First-principles data

Task: estimate the r2SCAN result for Fr$_{3}$CsBr$_{4}$I$_{4}$ (Amm2) (remark: without LO-TO splitting).
Answer: top zone-centre optical mode 187 1/cm

Task: estimate the r2SCAN result for AuO (P4$_{2}$/mmc) (remark: without LO-TO splitting).
Answer: top zone-centre optical mode 422 1/cm

Task: estimate the HSEsol result for Heusler Co$_{2}$FeSi.
Answer: magnetization M 1.50 μB per atom
In experiments on Co2FeSi (Fm-3m), the saturation moment per atom is 1.5 μB (Heusler L2_1, low temperature magnetometry).

Task: estimate the r2SCAN result for Ni2CuIn (P4/mmm) (remark: without LO-TO splitting).
Answer: top zone-centre optical mode 249 1/cm

Task: estimate the r2SCAN result for KMgCuS2 (P2/c) (+4.5% shear strain between [001] and [010]).
Answer: E$_{strain}$ 2.481 meV atom⁻¹ and shear stress σ$_{s}$ 0.749 GPa

Task: estimate the LDA result for wurtzite GaAs (-1.5% biaxial strain parallel to (11$\bar{2}$0)).
Answer: E$_{strain}$ 5.053 meV atom⁻¹ and ⟨σ$_{∥}$⟩ (tension positive) -2.483 GPa

Q: What does rSCAN give for TaNiP (P$\bar{6}$m2)?
A: The average volume per atom is 13.2 A^3/atom.

Q: What does r2SCAN give for SnSe2 (R3m)?
A: The density of states within about 0.2 eV of the Fermi energy is 0.249 states/eV per atom and the average electron speed at the Fermi level is 4.346 10⁵ m/s.

Task: estimate the r²SCAN+D3(BJ) result for ScBi$_{3}$Se$_{4}$Te$_{2}$ (Cm).
Answer: computed band-gap energy 0.95 eV

Q: What does PBEsol give for CaZn$_{2}$TeO$_{6}$ (R3)?
A: The elastic tensor component C$_{13}$ is 83.33 GPa, the elastic tensor component C$_{33}$ is 189.9 GPa, the elastic tensor component C$_{44}$ is 49.12 GPa, the Voigt-Reuss-Hill Poisson ratio ν$_{VRH}$ is 0.329, the isotropic aggregate V$_{P}$ is 6.053 km/s and the isotropic aggregate V$_{S}$ is 3.057 km/s.

Q: What does r2SCAN give for In$_{6}$WO$_{12}$ (R$\bar{3}$) (uniaxial strain ∥ [0001]: -3.6%, transverse dimensions constant) (remark: without LO-TO splitting)?
A: The top zone-centre optical mode is 862 1/cm.

Q: What does SevenNet-0 (machine-learned potential) give for Sn$_{2}$ClF$_{5}$ (I4mm) (at the lattice parameters of Pb$_{2}$ClF$_{5}$) (remark: without LO-TO splitting)?
A: The top zone-centre optical mode is 497 1/cm.

Q: What does HISS give for TmBi$_{2}$O$_{4}$Br (P4/mmm) (+0.75% biaxial strain parallel to (001))?
A: The magnetization M is 0.25 μB per atom.

Task: estimate the WC result for TiCrN (P4/nmm).
Answer: density of states within about 0.2 eV of the Fermi energy 0.590 states/eV per atom

Q: What does GAM give for RbAg$_{2}$Cl$_{3}$ (Immm)?
A: The heat of formation is -1.08 eV per atom.

Task: estimate the r2SCAN result for FeGaGe (F$\bar{4}$3m).
Answer: average volume per atom 14.7 A^3/atom

Task: estimate the PBEsol result for Bi$_{3}$SbNb$_{4}$O$_{16}$ (P1) (remark: doubtful: the cell isn't fully relaxed).
Answer: average volume per atom 13.5 A^3/atom

Q: What does PBEsol give for Ba$_{2}$PdCuP$_{2}$ (P$\bar{6}$m2)?
A: The bulk modulus B is 71 GPa.

Q: What does r2SCAN give for AuAg2Sn (P3m1)?
A: The lowest zone-centre optic mode frequency (negative when imaginary) is 31.22 1/cm.

Q: What does LDA give for rutile GeO$_{2}$ (P4$_{2}$/mnm) (uniaxially strained by -2% along [110])?
A: The average volume per atom is 9.0 A^3/atom.
Experimentally, unstrained GeO2 (P42/mnm) has a volume of 9.20 Å³/atom (diffraction).

Task: estimate the AM05 result for Ba2MgBi2 (Cmc21).
Answer: computed band-gap energy 0.42 eV

Q: What does PBEsol+DMFT give for TiSSe (P2$_{1}$/m)?
A: The highest long-lived on-site d-electron moment in the paramagnetic (PM) phase is 0.035 Bohr magnetons, the maximum equal-time d-shell moment is 1.456 Bohr magnetons and the quasiparticle mass enhancement is 1.084.

Q: What does HSE06 give for Ga2SbAs (Cm)?
A: The computed band-gap energy is 0.66 eV.
When GaAs0.5Sb0.5 (alloy, F-43m) is measured, the band gap is 0.81 eV.

Task: estimate the HSE06 result for ordered Ta$_{0.75}$Nb$_{0.25}$Pd$_{2}$ (C2/m).
Answer: computed band-gap energy 0.00 eV